Simulation summary

ordered CuGa₀.₅Al₀.₅O₂ (P3̄m1, trigonal) (+2.4% biaxial strain in the (10-10) plane) was studied in MACE-MPA-0 (machine-learned potential), where its energy relative to the unstrained cell equals 13.22 meV/atom and its mean in-plane stress, positive in tension equals 7.763 GPa.
In experiments on MgCuSb (F-43m), the volume is 19.55 Å³/atom (diffraction). half-Heusler MgCuSb (F-43m) was studied in PET-OMat-S (machine-learned potential), where its volume equals 20 Å³/atom.
ordered In₂S₁.₅Se₁.₅ (R32, rhombohedral) (-3.6% biaxial strain in the (10-10) plane, other dimensions held) was studied in DFT (PBE), where its mean distance to the nearest neighbour equals 2.587 Å, its shortest distance from Se to its first shell of neighbours equals 2.617 Å and its longest distance from Se to its first shell of neighbours equals 2.820 Å.
Within DFT (PBEsol), PbSnSSe (R3m, rhombohedral) is found to have a lattice constant a of 4.188 Å, a lattice constant c of 20.51 Å, a density of 6.986 g/cm³ and a mean distance to the nearest neighbour of 2.925 Å.
YScAl₂O₆ (P2₁/c, monoclinic) was studied in r2SCAN meta-GGA, where its electron effective mass equals 0.54 m_e.
ordered Zr₀.₅Ti₀.₅Si₀.₅Ge₀.₅ (Pmmm, orthorhombic) was studied in DFT (PBEsol), where its lattice constant a equals 3.783 Å, its lattice constant b equals 4.619 Å, its lattice constant c equals 7.552 Å, its density equals 6.036 g/cm³ and its mean distance to the nearest neighbour equals 2.634 Å.
Within DFT (PBE), Be₃MnAu₃Hg (R3, rhombohedral) (+3% biaxial strain in the (0001) plane) is found to have a density of states within about 0.4 eV of the Fermi level of 0.344 states/eV per atom and a largest spin moment on one atom of 3.776 μB.
ordered AlP₀.₅Sb₀.₅ (P4̄m2, tetragonal) (+2.4% uniaxial strain along [100]) was studied in PET-OMat-S (machine-learned potential), where its energy relative to the unstrained cell equals 4.315 meV/atom and its uniaxial stress, positive in tension equals 2.201 GPa.
Hg₃PO₄Cl (P2₁3, cubic) was studied in DFT (PBE), where its formation energy equals -1.3 eV/atom.
MgSi₂ (R3̄m, rhombohedral) (-0.8% uniaxial strain along [0001]) was studied in CHGNet 0.3.0 (machine-learned potential), where its volume equals 19 Å³/atom.
Within PET-OMat-S (machine-learned potential), ScAlBi₂ (R3m, rhombohedral) is found to have a volume of 36 Å³/atom.
Pt₅InPb (P4/mmm, tetragonal) was studied in DFT (PBE), where its density of states within about 0.2 eV of the Fermi level equals 0.459 states/eV per atom.